Calculated properties

At the PET-OMAD-S (machine-learned potential) level, InLaS2 (Amm2) shows a lowest zone-centre optic mode frequency (negative when imaginary) of 22.89 cm-1.
At the DFT-PBEsol level, Au2RhRu (F222) shows a mean atomic volume of 15.1 Å3/atom.
At the DFT (r2SCAN) level, GeN2OSi (Cm) (biaxially strained by +1.5% in the (001) plane) shows a mean atomic volume of 13.1 Å3/atom.
According to DFT-PBEsol, C3GeSi6Sn2 (Fmm2) has a mean atomic volume of 17.7 Å3/atom.
At the DFT-PBEsol level, AlGaIn2P2Sb2 (Cm) (biaxially strained by -2.4% in the (010) plane) shows a theoretical direct band gap of 0.576 eV.
At the DFT-PBEsol level, AuO6ScSr2 (Fm-3m) shows a theoretical bandgap energy of 1.64 eV.
At the PBEsol+D4 level, BGa3N4 (P-43m) shows a mean atomic volume of 9.6 Å3/atom.
At the hybrid DFT (HSE06) level, AuNi2Zn (Cmmm) shows a theoretical bandgap energy of 0.00 eV.
At the hybrid DFT (HSE06) level, La2SnSi3Sb2 (Fmmm) shows a mean atomic volume of 23.8 Å3/atom.
At the WC+SOC level, AuPtRhZr (Pmmm) shows a theoretical bandgap energy of 0.00 eV.
At the hybrid DFT (HSE06) level, D03 Fe3Ga (Fm-3m) (at 4 GPa) shows a density of states N(E) averaged over approximately E_F ± 0.2 eV of 0.412 states/eV per atom, an electron spin polarization in an energy window around E_F of -47.22 % and a maximum spin magnetic moment on a single atom of 3.161 μB. Measurements on Fe3Ga (Fm-3m) at ambient pressure find an ordered moment of 1.7 μB (for Fe).
At the BLYP level, Al2NP (Pmn21) (ε_biax = +2% in the (001) plane, all other strains zero) shows a theoretical direct band gap of 0.356 eV.